Crystal & Symmetry & Theory & V/N [A^3/atom] & observed \\
\hline
ordered MoS1.5Se0.5 & Cm & PBE+D3(BJ) & 18 & - \\
InGaAlAs3 & Imm2 & r2SCAN & 25 & - \\
ScRuP & P-62m & MACE-MPA-0 (machine-learned potential) & 15 & - \\
Sr4Li4Al3Sn & P3m1 & SevenNet-l3i5 (machine-learned potential) & 28 & - \\
TiTaCoAl3 & Amm2 & r2SCAN & 15 & - \\
tungsten sulfoselenide (WSeS) & C2/m & PBE+D3(BJ) & 19 & - \\
ordered Ga0.5Al0.5N & P3m1 & PBE & 11 & - \\
RbSbO3 & Pm-3m & PBEsol & 13 & - \\
tantalum phosphide (TaP) & Fm-3m & PET-OMat-S (machine-learned potential) & 16 & - \\
W2Mo2S7Se & Pm & GFN1-xTB (tight binding) & 17 & - \\
C54-titanium disilicide & - & MACE-MPA-0 (machine-learned potential) & 14 & volume = 14.14 Å³/atom (diffraction) \\
ZnMn2Se4 & Fd-3m & PBEsol & 20 & - \\